## Tl4Ho5(11-21) slab (space group P63/mcm)
DFT (r2SCAN) results
surface energy per unit area: 1.11 J/m^2

## MgZrN2 (space group I41/amd)
hybrid DFT (HSE06) results
HSE06 Fermi surface complexity factor for electrons: 1.5
HSE06 electron effective mass along the lightest direction: 0.20 m_0
HSE06 electron effective mass along the heaviest direction: 1.39 m_0
smallest HSE06 direct gap between the first and second conduction bands near the band edge: 2.04 eV
assured N_v*K* for electrons (HSE06): 1.5
assured m*_DOS,e (HSE06): 0.38 m_0

## ordered CuGaSe0.5S1.5 (space group C2)
r²SCAN+rVV10 results
enthalpy of formation: -0.67 eV atom⁻¹

## Na2RbP (space group Pmmn)
r²SCAN+rVV10 results
mass per unit volume: 2.30 g/cm3
energy relative to the most stable decomposition products: 13 meV per atom
atomization energy per atom: 2.07 eV atom⁻¹

## Pd2Ba6O (space group C2/c)
DFT (r2SCAN) results
remark: the magnetic order is undecided
net spin moment: 0.12 μ_B/atom

## BaZnBO3F (space group P-6)
DFT (r2SCAN) results
mass per unit volume: 4.89 g/cm3
energy relative to the most stable decomposition products: 8 meV per atom
atomization energy per atom: 5.54 eV atom⁻¹

## ReY2C2(010) slab (space group Pnma)
r²SCAN+rVV10 results
workfunction: 3.54 eV

## ordered SnTe0.25S0.75(100) slab (space group Pmn21)
band alignment in G0W0 (on r²SCAN's bands) results
G₀W₀ ionisation potential (IP): 4.87 eV
depth of the G0W0 quasiparticle conduction band edge below the vacuum level: 4.02 eV

## SnTi5 (space group Cmcm)
DFT (r2SCAN) results
largest local moment: 0.78 μ_B
magnetisation μ_0M: 0.00 T
absolute spin polarisation at the Fermi level: 0.00 %

## ordered ZnTe0.5S0.5 (space group Cm)
r²SCAN+rVV10 results
calculated E_g: 1.63 eV
experiment: ZnTe0.5S0.5 (alloy): band gap = 2.36 eV

## NiO2H(101) slab (space group Cm)
r²SCAN+U results
surface energy per unit area: 0.63 J/m^2

## Ca3Ga3N5 (space group P-1)
the study of doping limits (r²SCAN, against HSE06's band edges) results
n-type doping limit below the CBM: 0.18 eV
VBM-referenced Fermi energy at the hole-doping limit: 0.91 eV

## Be3Mo2B2(151) slab (space group Cmmm)
DFT (r2SCAN) results
surface energy per unit area: 1.96 J/m^2

## Pb15Zr16WO48 (space group P1)
DFT (r2SCAN) results
net spin moment: 0.05 μ_B/atom

## In2ZnGeN4 (space group Pc)
r²SCAN+rVV10 results
shear modulus: 73 GPa
tensile modulus: 192 GPa

## Pt2Mg9Sr (space group I41/amd)
DFT-PBEsol results
mass per unit volume: 4.47 g/cm3
energy relative to the most stable decomposition products: 39 meV per atom
DOS at the Fermi level: 0.63 per eV per atom

## LaMg4Ag2 (space group P42/mnm)
r²SCAN+rVV10 results
calculated E_g: 0.00 eV

## SnSi2O6 (space group C2/c), Se interstitial defect
the study of a defect (r²SCAN, against HSE06's band edges) results
defect formation energy for a midgap Fermi level, minimized over the allowed atomic chemical potentials: 3.92 eV
formation energy of the interstitial with the Fermi level at midgap, referenced to the pure element: 3.92 eV

## Zr5N6 (space group C2/m)
DFT (r2SCAN) results
calculated E_g: 0.00 eV

## Pd5MnSb (space group P4/mmm)
DFT (r2SCAN) results
calculated E_g: 0.00 eV

## Ca2Sn (space group Pnma), elements: metals
DFT (r2SCAN) results
remark: another defect is cheaper
lowest antisite pair formation energy: 4.40 eV

## Ta2W3 (space group I4/mmm)
DFT (r2SCAN) results
net spin moment: 0.00 μ_B/atom

## CdCu2GeTe3Se (space group Cm)
r²SCAN+rVV10 results
mass per unit volume: 5.99 g/cm3
energy relative to the most stable decomposition products: 24 meV per atom
atomization energy per atom: 3.21 eV atom⁻¹

## zircon-type ErPO4
derived from HSE06, and from the study of self-trapping (r²SCAN, with the carrier's self-interaction removed), with any spin-orbit correction results
remark: 4f levels left out
calculated separation of the self-trapped hole level from the CBM (any SOC correction included in the gap): 6.44 eV

## MgCu2SiS4 (space group I-42m)
r²SCAN+rVV10 results
V/N: 18.4 Å3/atom
experiment: MgCu2SiS4 (Pmn21): volume = 18.83 Å³/atom (293 K, diffraction)

## Be5Hf(21-32) slab (space group P6/mmm)
DFT (r2SCAN) results
surface energy per unit area: 2.87 J/m^2

## W2ZrO8 (space group P-3m1)
hybrid DFT (HSE06) results
calculated minimum direct band gap: 5.01 eV
experiment: W2ZrO8 (P213): band gap = 4.0 eV

## ZnCsPO4(110) slab (space group Pna21)
r²SCAN+rVV10 results
IP: 5.37 eV

## α-SnS (space group Pnma)
optB86b-vdW results
enthalpy of formation: -0.54 eV atom⁻¹
experiment: formation enthalpy = -100 kJ/mol, or -0.518 eV/atom (298 K)

## Ti4C3(311) slab (space group C2/m)
DFT-PBEsol results
surface energy per unit area: 2.52 J/m^2

## Pd6ZrDy(111) slab (space group Fm-3m), sites: 2
the study of adsorption in the RPA (on RPBE's orbitals and structures) results
RPA energy of atop CO relative to its most stable non-atop site: 0.26 eV

## NaCl-type YTe
DFT (r2SCAN) results
bulk modulus B_0: 66 GPa
experiment: bulk modulus = 67 GPa (powder, high-pressure energy-dispersive XRD)